Calculated properties

Q: What does GGA-PBEsol give for hexagonal Ni2In?
A: The lattice constant a is 4.250 Å, the lattice constant c is 5.164 Å, the density is 9.546 g/cm³ and the mean distance to the nearest neighbour is 2.497 Å.
As measured, Ni2In (P63/mmc) has a = 4.18, c = 5.13 Å (B82).

Task: estimate the GGA-PBE result for CaFe2PbO6 [No. 123].
Answer: density 6.685 g/cm³, mean distance to the nearest neighbour 2.063 Å, lattice constant a 3.835 Å, lattice constant c 7.684 Å and mean distance from the Ca site to its 12 nearest neighbours 2.672 Å

Task: estimate the GGA-PBEsol result for SnS2 (stannic sulfide) [No. 136].
Answer: volume 23.2 Å³ per atom

Q: What does DFT-LDA give for ordered Sn0.125Ge0.125Si0.75 [No. 111]?
A: The lowest optical phonon at the zone centre (negative if imaginary) is 74.10 cm⁻¹.

Q: What does GGA-PBE give for Na2OsO4 [No. 189] (-1.2% (0001) biaxial strain)?
A: The strain normal to the (0001) plane is 0.386 %.

Q: What does r2SCAN+D3(BJ) give for ordered Ga0.5Al0.5P [No. 8]?
A: The formation energy is -0.61 eV per atom.

Q: What does GGA-PBEsol give for HfGeTiSiO8 [No. 119] (under 10 GPa)?
A: The volume is 10.3 Å³ per atom.

Task: estimate the GGA-PBE result for BaSrHfZrO6 [No. 47].
Answer: mean electron effective mass 0.51 electron masses

Task: estimate the PET-OMAD-S+D3(BJ) (machine-learned potential) result for Sc3InN4 [R-3m] (-1% biaxial strain in the (0001) plane).
Answer: energy relative to the unstrained cell 3.122 meV/atom and mean in-plane stress, positive in tension -4.551 GPa

Q: What does PET-MAD-S 1.6 (machine-learned potential) give for YGe2SbTe5 [P3m1] (remark: doubtful: it includes the strain energy of another functional's geometry)?
A: The formation energy is -0.51 eV per atom.

Task: estimate the r²SCAN result for ordered Ga0.5Al0.5As [No. 156].
Answer: hole mass (harmonic mean over directions) 0.203 m_e

Q: What does DFT-LDA give for a 2D form of FeSe (iron monoselenide) (remark: doubtful)?
A: The work function is 4.50 eV.

Q: What does r²SCAN give for MgNb3 [No. 225] (remark: doubtful: it includes the strain energy of another functional's geometry)?
A: The formation energy is 0.28 eV per atom.

Q: What does DFT-LDA give for a 2D form of HfVS4 (uniaxially strained in-plane by +1.6%, normal to a shortest lattice vector)?
A: The density of states within about 0.2 eV of the Fermi level is 0.539 states/eV per atom, the spin polarisation near the Fermi level is 82.91 % and the largest spin moment on one atom is 0.924 μB.

Task: estimate the GGA-PBE result for cubic LaAlO3 [Pm-3m] (+3% uniaxial strain along [110], other dimensions held).
Answer: mean distance to the nearest neighbour 2.079 Å, shortest distance from Al to its first shell of neighbours 1.910 Å and longest distance from Al to its first shell of neighbours 1.939 Å

Q: What does GGA-PBEsol give for Fe5B2Si [No. 140]?
A: The volume is 9.4 Å³ per atom.

Task: estimate the PW91 result for Co3Fe [No. 221].
Answer: net magnetic moment 1.88 μB per atom

Task: estimate the SevenNet-l3i5 (machine-learned potential) result for Cs2Pt3S2Se2 [Fmm2] (-1.5% uniaxial strain along [100]).
Answer: volume 30.2 Å³ per atom

Task: estimate the optB86b-vdW result for ordered In0.5Ga0.5Bi [No. 115].
Answer: volume 35.6 Å³ per atom

Task: estimate the GGA-PBEsol result for a sheet of MoSSe (-1.5% uniaxial strain in its plane, at right angles to a shortest lattice vector) (remark: doubtful).
Answer: electron affinity 4.33 eV

Q: What does MACE-MPA-0 (machine-learned potential) give for TiSiC2 [No. 115]?
A: The formation energy is 0.00 eV per atom.

Task: estimate the PET-OMat-S (machine-learned potential) result for TiFe2 [No. 12] (remark: not the ground state).
Answer: formation energy -0.20 eV per atom
Experimentally, TiFe2 (P63/mmc) has a formation enthalpy of -87.4 kJ/mol.

Q: What does GGA-PBEsol give for MgHg2Se3 [No. 71]?
A: The formation energy is -0.44 eV per atom.

Q: What does PET-MAD-S 1.6 (machine-learned potential) give for Pb3C2Ge [No. 156] (remark: doubtful: it includes the strain energy of another functional's geometry)?
A: The formation energy is 1.14 eV per atom.

Task: estimate the PET-OMat-S (machine-learned potential) result for Mg3Sn [Pm-3m].
Answer: volume 22.5 Å³ per atom

Q: What does GGA-PBE give for ordered Mg0.75Cd0.25F2 [No. 221]?
A: The volume is 11.3 Å³ per atom.

Q: What does GGA-PBEsol give for Sn4C3Ge [No. 38]?
A: The density of states within about 0.2 eV of the Fermi level is 0.114 states/eV per atom.

Q: What does GGA-PBE give for double perovskite Ca2TiSiO6 (+1.2% axial strain in the [001] direction)?
A: The volume is 10.5 Å³ per atom.
When unstrained Ca2TiSiO6 (Fm-3m) is measured, the volume is 10.17 Å³/atom (diffraction).

Q: What does GGA-PBEsol give for ordered Ta0.25Nb0.75S2 [No. 10]?
A: The density of states within about 0.4 eV of the Fermi level is 0.554 states/eV per atom.

Q: What does GGA-PBEsol give for InGa2As3 [No. 44] (under 1 GPa)?
A: The bulk modulus is 69 GPa.

Task: estimate the GGA-PBEsol result for SrPbO2 [No. 28].
Answer: mean electron effective mass 0.23 electron masses

Task: estimate the GFN1-xTB (tight binding) result for WSSe [No. 164] (+2.4% axial strain in the [1-100] direction).
Answer: calculated smallest direct gap 1.893 eV
Experimentally, WSSe (alloy, P63/mmc) has an optical gap of 1.77 eV (1 layer, micro-photoluminescence peak).